Computed values

PET-OMat-S (machine-learned potential) gives Hg2SeTe (space group R3m) a volume per atom of 33.9 Å3/atom. PET-MAD-S 1.6 (machine-learned potential) predicts that orthorhombic TiSrO₃ (space group Amm2) has a volume per atom of 11.9 Å3/atom. Measurements on TiSrO3 (Pm-3m) find a volume of 11.91 Å³/atom (diffraction). PET-MAD-S 1.6 (machine-learned potential) predicts that trigonal HgPb₂S₃ (space group P3̄m1) has a volume per atom of 24.8 Å3/atom. LDA predicts that hexagonal VBaSe₃ (space group P6₃/mmc) (ISPIN = 1) has a volume per atom of 22.8 Å3/atom. As measured, VBaSe3 (P63/mmc) has a volume of 24.87 Å³/atom (diffraction). PET-OMAD-S (machine-learned potential) gives cubic ReMo (space group Pm3̄m) a volume per atom of 15.0 Å3/atom. PET-OMat-S (machine-learned potential) predicts that orthorhombic AlNbHfY (space group Pmm2) has a volume per atom of 21.7 Å3/atom. LDA gives monoclinic ordered BiSbSe₁.₅S₀.₅Te (space group Cm) a volume per atom of 27.7 Å3/atom. MACE-MPA-0 (machine-learned potential) gives orthorhombic ordered Ge₀.₅Si₀.₅O₂ (space group C222₁) a volume per atom of 15.7 Å3/atom.